When Li2MgSi (P-43m) is calculated with r2SCAN meta-GGA, the a-axis lattice thermal conductivity at 300 K (r2SCAN, phonon BTE) is 3.50 W m-1 K-1, the lattice contribution to the thermal conductivity along b at 300 K (Boltzmann transport, r2SCAN meta-GGA) is 3.50 W m-1 K-1, the phonon thermal conductivity along the c axis at 300 K from r2SCAN Boltzmann transport calculations is 3.50 W m-1 K-1, the phonon MFP at 50% of cumulative κL at 300 K from the Boltzmann transport equation with r2SCAN is 13.5 nm, the κL (avg., isotopically pure, 300 K, r2SCAN-BTE) is 3.53 W m-1 K-1 and the r2SCAN BTE 4ph share of heat-carrying phonon scattering at T = 300 K is 11.7 %.
When Lu4Hf3O12 (P-1) is calculated with r2SCAN meta-GGA, the compression modulus is 185 GPa.
We ran AMSET without the carriers' screening of phonons (r2SCAN's bands fitted to HSE06's, with spin-orbit coupling) on tetragonal Bi2OS2 (P4/nmm) and found that its POP share of the total electron scattering rate at 600 K (pure crystal) is 93 %, its AMSET n-type PF_best/PF_worst at 600 K and the optimal doping for the best axis is 1000, its n-type PF_max at 600 K (AMSET, best axis) is 25.8 μW/(cm K²), its electron conductivity σn at 600 K (10¹⁹ electrons/cm³, AMSET) is 91 S/cm and its AMSET-calculated mobility at 600 K for an electron concentration of 10¹⁹ cm⁻³ is 57 cm² V⁻¹ s⁻¹.
Experiment gives Ge(SeO3)2 (P21/c) a band gap of 5.27 eV (powder, optical diffuse reflectance). We ran HSE06 hybrid DFT on monoclinic Ge(SeO3)2 (P21/c) and found that its calculated direct band gap is 5.86 eV and its calculated fundamental gap including spin–orbit effects is 5.82 eV.
We ran r2SCAN+U on monoclinic Li4Ni3Sn(PO4)4 (Pm) and found that its compression modulus is 84 GPa.
When tetragonal SnO2 (I-42d) is calculated with Kwant, on bands from HSE06 with spin-orbit coupling (remark: or less), the tunnel diode peak current density JP is -6 log₁₀ of A/cm² and the tunneling current density at 0.3 V reverse bias is -6 log₁₀ of A/cm².
When rhombohedral Pd8GeTe2 (R3c) is calculated with r2SCAN meta-GGA, the formation energy is -0.3 eV/atom.
We ran r2SCAN+rVV10 on hexagonal LaCuIn (P-62m) and found that its volumetric mass density is 7.59 g/cc, its decomposition energy (negative if stable) is 3 meV per atom, its atomisation energy per atom is 4.13 eV/atom and its total DOS at the Fermi energy is 0.55 per eV per atom.
We ran HSE06 hybrid DFT on α-BaZr(PO4)2 and found that its calculated direct band gap is 6.22 eV.
We ran GGA-PBEsol on the (111) surface plane of tetragonal Ag4SiO4 (P42/n) and found that its E_surf is 0.5 J m-2.
When tetragonal Mg2PbGeP4 (I-4) is calculated with Boltzmann equation in r2SCAN, the coherence fraction κC/(κP + κC) at 300 K from r2SCAN BTE calculations is 1.00 %, the lattice thermal conductivity anisotropy ratio κ_max/κ_min at 300 K (BTE, r2SCAN) is 1.01, the lowest principal lattice thermal conductivity at 300 K from the phonon Boltzmann equation with r2SCAN force constants is 12.35 W m-1 K-1, the r2SCAN BTE mode-averaged phonon linewidth normalized by frequency at 300 K is 0.80 % and the BTE-calculated mean phonon thermal conductivity κph at 300 K using the r²SCAN functional is 12.45 W m-1 K-1.
When the (100) surface plane of monoclinic MgNiAl3 (P21/m) (NM calculation) is calculated with r2SCAN meta-GGA, the vacuum work function is 4.2 eV.
We ran r2SCAN with the gap of HSE06, with independent particles on MgCd2ZnTe4 (I-4) and found that its thin-film extinction coefficient (k) at λ = 633 nm is 0.00 and its thin-film refractive index (n) at λ = 633 nm is 2.84.
Measurements on Bi2Te2S (R-3m) find a volume of 32.29 Å³/atom (diffraction). We ran r2SCAN+rVV10 on tetradymite (Bi2Te2S) and found that its average volume per atom is 32 Å^3/atom.
We ran HSE06 hybrid DFT on monoclinic Ca4BiI5 (C2/m) and found that its calculated energy band gap is 2.1 eV.
When monoclinic Mg2V2O7 (C2/c) is calculated with HSE06 hybrid DFT, the calculated energy band gap is 4.8 eV.
When rhombohedral InSn4Te5 (R-3m) is calculated with r2SCAN+rVV10, the average volume per atom is 31 Å^3/atom.
When tetragonal NaPd2In4 (P4/mmm) is calculated with r2SCAN meta-GGA, the volumetric mass density is 8.03 g/cc, the decomposition energy (negative if stable) is 71 meV per atom, the atomisation energy per atom is 3.10 eV/atom and the total DOS at the Fermi energy is 0.32 per eV per atom.
When tetragonal Fe5SiB2 (I4/mcm) is calculated with r2SCAN meta-GGA, the compression modulus is 205 GPa.
We ran r2SCAN+rVV10 on the (001) surface plane of tetragonal Zn3MnS4 (I-42m) and found that its E_surf is 0.9 J m-2.
When the (10-10) surface plane of hexagonal Ca2RuGa3 (P63/mmc) is calculated with r2SCAN meta-GGA, the E_surf is 0.9 J m-2.
We ran r2SCAN meta-GGA on TbNiSb2 (P4/nmm) and found that its volumetric mass density is 8.60 g/cc, its decomposition energy (negative if stable) is 58 meV per atom and its total DOS at the Fermi energy is 0.55 per eV per atom.
When LuPd3 (Pm-3m) is calculated with r2SCAN meta-GGA, the plasma frequency anisotropy ωp,mid/ωp,max along the principal axes is 1, the solar absorptance αs (flat surface) is 51 %, the T_vis (daylight, 10 nm thick film) is 24 %, the −ε′/ε″ (633 nm) is 0.00, the 633 nm reflectivity is 40 % and the 633 nm reflectivity contrast between light polarizations is 0 points.
We ran r2SCAN meta-GGA on monoclinic Y5Pt2O12 (C2/m) and found that its G is 70 GPa and its elastic modulus is 184 GPa.
We ran r2SCAN meta-GGA on Tb4Zn3Al (Pmmm) (remark: 4f moments left out) and found that its net magnetic moment μ is 0.0 μB per atom.
When monoclinic Nd4GaTe3 (P2/c) is calculated with r2SCAN+rVV10, the compression modulus is 59 GPa.
We ran r2SCANh on trigonal LaZrSbO6 (P312) and found that its net magnetic moment μ is 0.0 μB per atom.
We ran r2SCAN meta-GGA on tetragonal SrS2 (I4/mcm) and found that its lattice thermal conductivity along the most conductive direction at 300 K (BTE, r2SCAN) is 4.83 W m-1 K-1.
When the (211) surface plane of tetragonal Hf3Si2 (P4/mbm) is calculated with r2SCAN meta-GGA, the E_surf is 2.1 J m-2.
When LaYO2(O2) (Cm) is calculated with derived from AMSET without the carriers' screening of phonons (r2SCAN's bands fitted to HSE06's, with spin-orbit coupling), and from the phonons' Boltzmann equation (r2SCAN), the ZT_max (n-type, T = 900 K, κph scaled from 300 K) is 0.101.
When La2PoI2 (P-3m1) is calculated with rev-vdW-DF2, the average volume per atom is 39 Å^3/atom.
When the (10-2) surface plane of monoclinic ZrSe2S (P21/m) is calculated with r2SCAN+rVV10, the E_surf is 0.3 J m-2.